Calculated properties

KNaNb2O6 (space group R3m) by DFT (r2SCAN) → ρ_calc 4.48 g/cc, energy above the lowest-energy combination of other phases 14 meV per atom, atomisation energy per atom 5.93 eV per atom [experiment: K0.5Na0.5NbO3 (alloy, Amm2): density = 4.46 g/cm³ (hot-pressed, dense ceramic)]
Rb2PtCd (space group P-3m1) by DFT (r2SCAN) → ΔE_f -0.15 eV per atom
LaIr2GeSi (space group I4mm) by DFT (r2SCAN) → mean atomic volume 18.2 Å3/atom
SrHgSiS4 (space group Ama2) by mBJ → band gap calculated with the modified Becke–Johnson potential 2.72 eV
CdZnSi2As4 (space group P2221) by r²SCAN+rVV10 → mean atomic volume 22.5 Å3/atom
CaMgGe (space group Pnma) by hybrid DFT (HSE06) → theoretical minimum direct band gap 0.38 eV
BaAgTeBr (space group P4/nmm), temperature: 300, bands: hse06, carriers: electrons, doping: 19 by AMSET (r²SCAN's bands fitted to HSE06's, with spin-orbit coupling) → n-type Seebeck coefficient S (10¹⁹ cm⁻³, 300 K, AMSET) -178 μV K⁻¹, AMSET-calculated power factor (PF) at 300 K, maximised over electron concentration 5.9 μW/(cm K²), maximum n-type thermoelectric figure of merit at 300 K for an assumed κ_L 0.14
Li2Pt2H3 (space group Cmmm) by DFT (r2SCAN) → net spin moment 0.00 μB/atom
RhTe2 (space group Pnnm) by DFT (r2SCAN) → planar-surface α_s 51 %, localized surface plasmon resonance quality factor −ε_1/ε_2 at 633 nm 0.00, spectral reflectance at 633 nm 43 %, VLT of a 10 nm film 26 %
Bi2SiO5 (space group Cmcm) by DFT (r2SCAN) → hole effective mass in the heaviest direction 4.86 m0, separation ΔE between the top valence band and the next lower band at the hole band edge 0.65 eV, smallest splitting between the lowest and next conduction bands near the conduction band minimum 0.93 eV, minimum energy spacing between the highest and second-highest valence bands near the band edge 0.38 eV
TaNbCCl2 (space group R3m) by r²SCAN+rVV10 → ΔE_f -1.11 eV per atom
Sm3AuSnS7 (space group P63) by DFT (r2SCAN) → d_h 17.7 pC/N, algebraically smallest principal piezoelectric strain constant under a polar-axis field -19.2 pC/N, largest shear component of the piezoelectric tensor d_ij 59.0 pC/N, max. thickness-shear k² 20.7 %
BaPtGe2 (space group Cmcm) by PBEsol with the coupling to phonons → Sommerfeld coefficient 7.84 mJ/(mol K²)
CdCl2 (space group Pnnm), temperature: 300 by Boltzmann equation in r²SCAN+rVV10 → average lattice thermal conductivity at 300 K from the Boltzmann transport equation with r2SCAN 1.67 W m-1 K-1
Pr2CoScO6 (space group P2_1/c) by r²SCAN, of the electrons alone, at long wavelengths → refractive index n 2.341, birefringence 0.026
Ti3Sn2C2 (space group P-3m1) by DFT (r2SCAN) → ρ_calc 6.39 g/cc, atomisation energy per atom 5.82 eV per atom, total density of states (TDOS) at E_F 0.199 per eV per atom
ZrZnAl (space group Imma) by DFT (r2SCAN) → ρ_calc 5.97 g/cc, energy above the lowest-energy combination of other phases -5 meV per atom, atomisation energy per atom 4.10 eV per atom, total density of states (TDOS) at E_F 0.48 per eV per atom
LaBiMn2O6 (space group R3) by a calculation of effective masses (r²SCAN on PBE0's structure, without spin-orbit coupling) → hole effective mass in the lightest direction 0.69 m0, hole effective mass in the heaviest direction 1.09 m0, density of states effective mass of holes m_dh 3.00 m0, separation ΔE between the top valence band and the next lower band at the hole band edge 0.06 eV, minimum energy spacing between the highest and second-highest valence bands near the band edge 0.00 eV
MgNiTi2O6 (space group R3) by r²SCAN+U → mean atomic volume 10.2 Å3/atom
Y3InSb4O16 (space group P2) by DFT (r2SCAN) → theoretical energy band gap 2.87 eV
Sc2Se3 (space group Fddd) by DFT (r2SCAN) → mean atomic volume 24.2 Å3/atom
Li3Co2Ge2 (space group R-3m) by DFT (r2SCAN) → maximum atomic magnetic moment μ_max 0.96 μB, magnetization 0.00 T, abs(P(E_F)) 0.0 %, energetic preference for ferromagnetism over the lowest-lying alternative ordering -20 meV per magnetic atom
ZrIn2 (space group I4_1/amd) by DFT (r2SCAN) → ΔE_f -0.40 eV per atom [experiment: formation enthalpy = -114.6 kJ/mol (298 K, drop solution calorimetry in liquid aluminium)]
AsPO4 (space group Cc) by DFT (r2SCAN) → ρ_calc 3.55 g/cc, energy above the lowest-energy combination of other phases 21 meV per atom, atomisation energy per atom 4.79 eV per atom
Mg2PBr (space group I-42d) by r²SCAN+rVV10 → pressure dependence of the mean index of refraction d⟨n⟩/dP 7.70 10⁻³ per GPa, maximum stress-optic coefficient 12.6 per TPa, highest AO figure of merit for longitudinal acoustic waves 3.01 10⁻¹⁵ s³/kg, largest Brillouin scattering figure of merit n⁷p²/ρv 130.6 10⁻⁹ m² s/kg
ThPd4Ge12 (space group Im-3) by DFT (r2SCAN) → net spin moment 0.00 μB/atom
In3Sn4P3Se4 (space group P1) by DFT (r2SCAN) → theoretical minimum direct band gap 1.04 eV, theoretical SOC-corrected band gap 0.92 eV
Hf2SiAsTe2 (space group P-4m2) by DFT (r2SCAN) → mean atomic volume 23.8 Å3/atom
Li3Ca4IrN4 (space group Pmmm) by DFT (r2SCAN) → ΔE_f -0.77 eV per atom
PdSbSe (space group P213) by DFT (PBEsol) → superconducting coherence length in the clean limit 2942 nm, product λ⟨ω²⟩ of EPC constant and mean square phonon frequency 96 meV², λ_L (clean limit) 72 nm, logarithmically averaged phonon energy ħω_log 13.3 meV
Li2CeBr6 (space group P-31m) by r²SCAN+rVV10 → net spin moment 0.00 μB/atom
CaYPd4Au2 (space group P4/mmm) by DFT (r2SCAN) → ρ_calc 11.14 g/cc, atomisation energy per atom 4.46 eV per atom, total density of states (TDOS) at E_F 0.169 per eV per atom